DFT results

We ran MS-B86bl on B2 CoZr (space group Pm-3m) (remark: not the ground state) and found that its DOS within ~0.2 eV of E_F is 0.585 states/eV per atom, its mean Fermi speed is 5.264 10⁵ m/s, its spin polarization around the Fermi energy is 53.22 % and its largest local magnetic moment (spin contribution) is 1.395 μ_B.
We ran DFT-PBEsol on RuSF (space group P3m1) and found that its magnetic moment per atom is 0.1 μB/atom.
We ran DFT (LDA) on InGa₄P₂Sb₃ (space group R3m) (P = 2 GPa) and found that its atomic volume is 25 Å^3/atom.
When NaLiZrSe3 (space group C2/m) (+0.8% biaxial strain in the (001) plane) is calculated with PET-MAD-S 1.6 (machine-learned potential), the wavenumber of the lowest-lying optical phonon at the Brillouin zone centre (negative if imaginary) is 53.77 cm⁻¹.
When BaSnZnSb₂ (space group Cmc2₁) (P = 2 GPa) is calculated with DFT-r2SCAN, the atomic volume is 30 Å^3/atom.
When SiP (space group P-3m1) ((0001) in-plane biaxial strain of +2%) is calculated with PBEsol on HSE06 bands with spin–orbit coupling, the orientation-averaged mobility of holes at 300 K is 422.9 cm2/V·s, the mean in-plane hole mobility at 300 K (plane of strain) is 225.1 cm2/V·s and the hole drift mobility perpendicular to the plane of strain (T = 300 K) is 818.4 cm2/V·s.
Experimentally, GaN (P63mc) has a longitudinal speed of sound of 7.8 km/s (from the single-crystal elastic constants), a transverse speed of sound of 4.444 km/s (single crystal, average of measured single-crystal elastic constants) and a Debye temperature of 600 K (298 K). When β-GaN is calculated with DFT-r2SCAN, the longitudinal sound velocity v_l (polycrystalline) is 7.579 km s⁻¹, the isotropic aggregate V_S is 4.336 km s⁻¹ and the Debye temperature (elastic) is 636.5 K.
When BiSb₇ (space group R3m) is calculated with DFT-PBEsol, the D_calc is 7.175 g cm⁻³, the mean distance to the closest neighbouring atom is 2.931 Å, the length of lattice vector a is 8.691 Å, the cell parameter along the c axis is 11.27 Å, the average distance from Bi to its 6 nearest neighbors is 3.146 Å and the average distance from Sb to its 6 nearest neighbors is 3.146 Å.
When Cd₂Zn₃Se₃TeS (space group Cm) is calculated with DFT-PBEsol, the wavenumber of the lowest-lying optical phonon at the Brillouin zone centre (negative if imaginary) is 36.18 cm⁻¹.
When Ta₂MoAsP₂ (space group Amm2) is calculated with PET-MAD-S 1.6 (machine-learned potential), the bulk modulus is 177 GPa.
We ran DFT-r2SCAN on RbCsHg₂As₂ (space group P-3m1) and found that its atomic volume is 34 Å^3/atom.
When Li₂InAlSe₄ (space group I-4) is calculated with MACE-MPA-0 (machine-learned potential), the heat of formation is -1.0 eV atom⁻¹.
When MgZn₄S₃Se₂ (space group R3m) (+3.6% strain applied along the [1-100] axis) is calculated with DFT-HSE06, the calculated direct band gap is 2.461 eV, the total energy per atom referenced to zero strain is 6.917 meV/atom and the uniaxial normal stress (compression negative) is 2.864 GPa.
We ran SevenNet-l3i5+D3(BJ) (machine-learned potential) on La₃YO₄F₄ (space group I4mm) and found that its atomic volume is 15 Å^3/atom.
We ran DFT-PBEsol on Cs₃RbTe₂ (space group P-4m2) and found that its hole effective mass (harmonic mean over directions) is 1.774 m₀, its isotropic shear modulus μ (Hill approximation) is 4.53 GPa, its aggregate Young's modulus Y (VRH) is 12.03 GPa, its elastic constant C11 is 17.50 GPa and its elastic constant C12 is 9.43 GPa.
When K₂Mg₂Si₂O₇ (space group P-31m) is calculated with SevenNet-0+D3(BJ) (machine-learned potential), the wavenumber of the lowest-lying optical phonon at the Brillouin zone centre (negative if imaginary) is 134.9 cm⁻¹.
When CsSbS2 (space group R3m) is calculated with PBEsol+D3(BJ), the hole effective mass (harmonic mean over directions) is 1.280 m₀.
When MgAg₄Sn (space group F-43m) is calculated with DFT-r2SCAN, the atomic volume is 20 Å^3/atom.
When Hf₄ZnAlC₂ (space group P-6m2) is calculated with HISS+SOC, the calculated energy band gap is 0.0 eV.
When NaGaGeBrCl5 (space group P1) is calculated with DFT-PBEsol, the Debye temperature (elastic) is 177.5 K.
When HfPtSe3Te (space group P3m1) is calculated with r2SCAN+D3(BJ) (remark: without LO-TO splitting), the maximum zone-center phonon frequency (no LO-TO splitting) is 220 cm⁻¹.
When Ta₅Cu (space group Cmmm) is calculated with PET-MAD-S 1.6 (machine-learned potential), the isotropic shear modulus μ (Hill approximation) is 37.24 GPa, the aggregate Young's modulus Y (VRH) is 103.7 GPa, the VRH Poisson's ratio is 0.392, the longitudinal sound velocity v_l (polycrystalline) is 3.659 km s⁻¹, the isotropic aggregate V_S is 1.540 km s⁻¹ and the Debye temperature (elastic) is 201.4 K.
Experiment gives PtCu3 (disordered fcc (A1), Fm-3m) a band gap of 0 eV (metallic, no gap). We ran DFT (LDA) on PtCu3 (space group C2/m) and found that its calculated energy band gap is 0.0 eV.
When YScSi (space group P4/nmm) is calculated with DFT-HSE06, the DOS within ~0.2 eV of E_F is 0.482 states/eV per atom, the isotropic shear modulus μ (Hill approximation) is 61.32 GPa, the aggregate Young's modulus Y (VRH) is 147.1 GPa, the elastic constant C11 is 140.5 GPa, the elastic constant C12 is 57.36 GPa and the elastic constant C13 is 36.91 GPa.
We ran DFT-HSE06 on Nb₃Ru (space group P4/mmm) and found that its atomic volume is 17 Å^3/atom.
We ran HSE06+D3 on P (space group R-3m) (P = 2 GPa) and found that its wavenumber of the lowest-lying optical phonon at the Brillouin zone centre (negative if imaginary) is 41.49 cm⁻¹.
We ran r2SCAN+D3(BJ)-ATM on WRu₂Cu (space group Pmmm) and found that its DOS within ~0.2 eV of E_F is 0.463 states/eV per atom and its mean Fermi speed is 4.013 10⁵ m/s.
When SrRu₂O₆ (space group P-31m) ((10-10) in-plane biaxial strain of +0.8%) is calculated with HISS (remark: doubtful: the cells may differ in a second way, such as a distortion that only some of them made, so their differences needn't come from the stated change), the atomic volume is 13 Å^3/atom.
We ran rVV10 on Sn₂O₃ (space group C2/m) ((001) in-plane biaxial strain of +1%) (remark: without LO-TO splitting) and found that its maximum zone-center phonon frequency (no LO-TO splitting) is 609 cm⁻¹.
We ran PET-OMAD-S (machine-learned potential) on RbInS2 (space group I-4m2) and found that its elastic constant C44 is 16.41 GPa, its VRH Poisson's ratio is 0.284, its longitudinal sound velocity v_l (polycrystalline) is 3.708 km s⁻¹, its isotropic aggregate V_S is 2.037 km s⁻¹ and its Debye temperature (elastic) is 225.8 K.
When Na₂TlInBr₄ (space group P2/m) (-1.5% strain applied along the [100] axis) is calculated with DFT-HSE06, the atomic volume is 32 Å^3/atom.
We ran PET-OMAD-S (machine-learned potential) on TiAg5 (space group P-62m) and found that its bulk modulus is 122 GPa.